Al2Ga3N5 (aluminum gallium nitride) (Imm2) by HSE06+BSE -> refractive index n at 589 nm with electron-hole interaction 2.346
CuSbTe (C2/c) by PET-OMat-S (machine-learned potential) -> ΔEf 0.0 eV/atom
TiPdGe (titanium palladium germanide) (P-62m) by r²SCAN-L -> mean density of states in a window of roughly ±0.2 eV centred on EF 0.480 states/eV per atom
NbW4 (I4/m) by MACE-MPA-0 (machine-learned potential) -> polycrystalline shear modulus in the Voigt-Reuss-Hill approximation 130.1 GPa, aggregate Young's modulus Y (VRH) 345.2 GPa, stiffness matrix element C11 515.7 GPa, stiffness matrix element C12 256.4 GPa, stiffness matrix element C13 220.3 GPa, stiffness matrix element C33 557.2 GPa
MgNaBN2 (I-4m2) by SevenNet-0 (machine-learned potential) -> volume per atom 15 Å^3/atom
NbTaAsP3 (Cm) by SOGGA -> calculated energy gap 0.0 eV
Zn2Cd2Se3Te (Cm) by Stillinger-Weber (force field) -> volume per atom 27 Å^3/atom
CdAlSiN3 (P21), +3% biaxial strain in the (100) plane by DFT (PBEsol) -> volume per atom 12 Å^3/atom
CoLuPO (P4/nmm), (001)-plane biaxial strain: +1.5% by DFT (r2SCAN) -> lowest zone-center optical phonon frequency (negative if imaginary) 61.04 1/cm
Ga3Al2AsSb4 (Imm2), -0.75% uniaxial strain along [010] by hybrid DFT (HSE06) -> calculated min. direct gap 0.984 eV, E_strained − E_unstrained 0.458 meV/atom, uniaxial stress σ (positive in tension) -0.707 GPa
D019 SnNi3 by SCAN+rVV10 (remark: doubtful: it includes the strain energy of another functional's geometry) -> ΔEf -0.1 eV/atom; vs lab value: formation enthalpy -93.8 kJ/mol, or -0.243 eV/atom (LT, 298 K)
CaZnGe (calcium zinc germanide) (P4/nmm) by SCAN+rVV10 -> volume per atom 21 Å^3/atom
MoNbS2Se2 (P-6m2) by rVV10 -> calculated energy gap 0.0 eV
Sr4AsBiO (I4mm) by MACE-MPA-0+D3(BJ) (machine-learned potential) -> lowest zone-center optical phonon frequency (negative if imaginary) 59.53 1/cm
AlGa3P2Sb2 (Cmm2), +4.5% strain applied along the [001] axis by hybrid DFT (HSE06) -> calculated min. direct gap 0.824 eV, E_strained − E_unstrained 12.91 meV/atom, uniaxial stress σ (positive in tension) 3.888 GPa
B5N4As (Imm2) by DFT (r2SCAN) (remark: doubtful: two programs disagree under PBEsol) -> cell length a 2.728 Å, unit cell dimension b 13.81 Å
RbLiCd3O4 (rubidium lithium cadmium oxide) (Cm) by SevenNet-l3i5+D3(BJ) (machine-learned potential) (remark: without LO-TO splitting) -> maximum zone-center phonon frequency (no LO-TO splitting) 497 1/cm
RhCuTe4 (rhodium copper telluride) (P2/m), pressure: 8 GPa by optB88-vdW -> mean density of states in a window of roughly ±0.2 eV centred on EF 0.444 states/eV per atom
La6Al2O (lanthanum aluminum oxide) (Fm-3m) by DFT (PBEsol) -> ΔEf -0.7 eV/atom
intermetallic Rh2PtCuAl4 (R-3m) by hybrid DFT (HSE06) -> ΔEf -1.0 eV/atom
GeSi5N8 (F-43m) by DFT (PBEsol) -> volume per atom 9 Å^3/atom
GaB3N3P (R3m) by DFT (r2SCAN) -> volume per atom 9 Å^3/atom
Ba4SrTe5 (barium strontium telluride) (R-3m), +1.2% strain applied along the [0001] axis by hybrid DFT (HSE06) -> calculated energy gap 2.3 eV
TiSnTe (titanium tin telluride) (P4/nmm) by DFT-LDA -> mean density of states in a window of roughly ±0.2 eV centred on EF 0.396 states/eV per atom
rhombohedral BN, (0001)-plane biaxial strain: +0.75% by r²SCAN+rVV10 -> cell length a 2.521 Å, lattice constant c 9.685 Å, density 2.320 g/cc, average nearest-neighbor distance 1.455 Å, minimum first-shell coordination distance d_min of B 1.455 Å, distance from B to its farthest first-shell neighbor 1.455 Å; vs lab value: unstrained BN (r-BN, R3m): a = 2.504, c = 10.01 Å; unstrained BN (rhombohedral, R3m): density 2.25 g/cm³
Tl2Se5 (thallium selenide) (I4/m) by DFT (r2SCAN) -> stiffness matrix element C13 10.45 GPa, stiffness matrix element C33 66.16 GPa, stiffness matrix element C44 8.73 GPa, Poisson's ratio (Hill) 0.218, polycrystalline longitudinal sound velocity 2.427 km s⁻¹, isotropic aggregate VS 1.457 km s⁻¹
Ga3AlP3N (Amm2) by PET-OMAD-S (machine-learned potential) -> ΔEf -0.4 eV/atom
Li4Rb2KCsTe4 (I4mm), (001)-plane biaxial strain: -1.5% by DFT (PBEsol) -> static dielectric constant κ 9
Li5HF4 (R-3m), (0001)-plane biaxial strain: +3% by DFT (r2SCAN) (remark: without LO-TO splitting) -> maximum zone-center phonon frequency (no LO-TO splitting) 1085 1/cm
NbRh (P4/mmm) by SevenNet-l3i5 (machine-learned potential) -> lowest zone-center optical phonon frequency (negative if imaginary) 90.74 1/cm
AgAlTe2 (silver aluminum telluride) (P3m1) by WC -> volume per atom 26 Å^3/atom; vs lab value: AgAlTe2 (I-42d): volume 29.31 Å³/atom (diffraction)
Cd3MgSeTe3 (Pm), at the lattice parameters of MgCd3STe3 by DFT-LDA -> calculated energy gap 0.5 eV